Simulation summary

Mo7SiW24 (Fm-3m) was studied in r2SCAN, where its bulk modulus equals 307 GPa. K4(CO3)2·3H2O (C2/c) was studied in r2SCAN, where its bulk modulus equals 34 GPa. Within r2SCAN, Hf2N2Zr (R-3m) is found to have a bulk modulus of 217 GPa. Within r2SCAN, AgO13P4Ta (P2_12_12_1) is found to have a bulk modulus of 36 GPa. Ba4Pt3O9 (P1) was studied in r²SCAN+rVV10, where its bulk modulus equals 106 GPa. Au6Cu5 (I4/mmm) was studied in r2SCAN, where its bulk modulus equals 156 GPa. GaLaNi3Pd (P2/m) was studied in r2SCAN, where its bulk modulus equals 136 GPa. Li3AlH6 (R-3) was studied in r2SCAN, where its bulk modulus equals 37 GPa. Experimentally, it has a bulk modulus of 32 GPa (powder, synchrotron X-ray diffraction in a diamond anvil cell). Within r2SCAN, BCuHg2S4 (I-4) is found to have a bulk modulus of 81 GPa. Within r2SCAN, AgNiTi4 (P4/mmm) is found to have a bulk modulus of 131 GPa. AuZn4Zr (P6/mmm) was studied in r2SCAN, where its bulk modulus equals 117 GPa. BCsSe3 (P2_1/c) was studied in r²SCAN+rVV10, where its bulk modulus equals 18 GPa.